First-principles data

Within r²SCAN, Nb4GaC2 (niobium gallium carbide) (R-3m) is found to have an atomic volume of 14.4 Å³/atom.
ScSbSTe2 (Cm) was studied in PBEsol, where its atomic volume equals 28.7 Å³/atom.
BaSrAg2Au2Sn2Se8 (P2) (-2% biaxial strain in the (001) plane) was studied in r²SCAN, where its atomic volume equals 28.4 Å³/atom.
Within PET-OMat-S (machine-learned potential), the Cr-Pd compound CrPd3 (I4/mmm) (at 7.5 GPa) is found to have an atomic volume of 14.1 Å³/atom.
Within PBEsol, the Mn-Co-Pt-Ni compound MnCo3Pt2Ni2 (P-4m2) (at 4 GPa) is found to have an atomic volume of 11.8 Å³/atom.
SrSc2S3O (Cmc21) (+1.5% biaxial strain in the (001) plane) was studied in vdW-DF2, where its atomic volume equals 21.1 Å³/atom.
ordered W0.25Mo0.75S0.25Se1.75 (P3m1) was studied in GFN1-xTB (tight binding) (remark: doubtful: it relaxed to a cell whose proportions differ from the given one's by over 8%), where its atomic volume equals 19.4 Å³/atom.
the Hf-Ta-Ag compound Hf5TaAg2 (P-4m2) (-2.4% axial strain in the [001] direction) was studied in r²SCAN, where its atomic volume equals 19.7 Å³/atom.
the Ta-W-Mo compound Ta2W3Mo4 (P-3m1) was studied in PBEsol, where its atomic volume equals 15.9 Å³/atom.
Within MS-PBEl, VNi2Al (P4/mmm) (+1% biaxial strain in the (001) plane) is found to have an atomic volume of 11.8 Å³/atom.
WV2S2Se4 (P3m1) (spins ferromagnetic) was studied in rev-vdW-DF2, where its atomic volume equals 19.8 Å³/atom.
Ni2S3 (R-3) was studied in r²SCAN, where its atomic volume equals 15.2 Å³/atom.
Within vdW-DF-C09, Ti2Ir2Co2CdGa (P-4m2) is found to have an atomic volume of 13.8 Å³/atom.
As measured, C8H6N2O2S4 (P-1) at ambient pressure has a volume of 12.81 Å³/atom (298 K, diffraction). Within rVV10, C8H6N2O2S4 (P-1) (at 3 GPa) is found to have an atomic volume of 10.7 Å³/atom.
UNiCu4 (F-43m) was studied in PBEsol, where its atomic volume equals 13.3 Å³/atom.
In the lab, VRu (Pm-3m) shows a volume of 13.37 Å³/atom (diffraction). Within LDA, B2 VRu (Pm-3m) is found to have an atomic volume of 12.9 Å³/atom.
the Mn-Pd-Ni compound Mn2Pd3Ni (C2/m) (-1.6% axial strain in the [010] direction) was studied in optPBE-vdW, where its atomic volume equals 14.4 Å³/atom.
FeAl2B2 (iron aluminum boride) (P4/mbm) was studied in HSE06 (remark: doubtful), where its atomic volume equals 9.7 Å³/atom.
Within PET-OMat-S (machine-learned potential), ScSiGe (Cmcm) is found to have an atomic volume of 17.8 Å³/atom.
Within PBEsol, MgCoMn2B (magnesium cobalt manganese boride) (P4/mmm) is found to have an atomic volume of 12.0 Å³/atom.
Within Stillinger-Weber (force field), ordered ZnSe0.5Te0.5 (R3m) (25% unlike-species pairs, R3m ordering) is found to have an atomic volume of 25.6 Å³/atom.
Within PET-OMAD-S (machine-learned potential), the Nb-V-Ru-Zn compound NbVRu4Zn2 (P4/mmm) (-0.5% axial strain in the [110] direction) is found to have an atomic volume of 13.6 Å³/atom.
Within PET-OMat-S (machine-learned potential), CsHgN3O6 (R3) (-1.5% biaxial strain in the (0001) plane) is found to have an atomic volume of 16.6 Å³/atom.
Cu3Rh (P63/mmc) was studied in r²SCAN, where its atomic volume equals 12.2 Å³/atom.
the Ti-Ta-Co-Al compound TiTa2CoAl8 (Pmm2) was studied in PET-OMat-S (machine-learned potential), where its atomic volume equals 15.4 Å³/atom.
ordered Cs0.25Li0.75TaSe3 (Im-3) was studied in r²SCAN, where its atomic volume equals 22.9 Å³/atom.
In experiments on C5H6N2O5 (P-1) at ambient pressure, the volume is 9.51 Å³/atom (298 K, diffraction). C5H6N2O5 (P-1) (at 2 GPa) was studied in r²SCAN+D3(BJ), where its atomic volume equals 8.1 Å³/atom.
the Fe-Rh-Ga compound Fe4RhGa5 (P4/mmm) was studied in PET-OMat-S (machine-learned potential), where its atomic volume equals 12.5 Å³/atom.
Within PET-OMat-S+D3(BJ) (machine-learned potential), ordered Ga1.5Al1.5P2N (P3m1) (-3.6% isotropic strain within the (11-20) plane) is found to have an atomic volume of 16.0 Å³/atom.
In experiments on Cu3As (P-3c1), the volume is 13.48 Å³/atom (diffraction). Within MS-PBEl, tricopper arsenide (Pm-3n) is found to have an atomic volume of 12.9 Å³/atom.
Sr2LaFe3O9 (P-3m1) was studied in PBEsol, where its atomic volume equals 11.0 Å³/atom.
Experiment gives RhGa (Pm-3m) a volume of 13.55 Å³/atom (diffraction). B2 RhGa (Pm-3m) was studied in rSCAN, where its atomic volume equals 13.6 Å³/atom.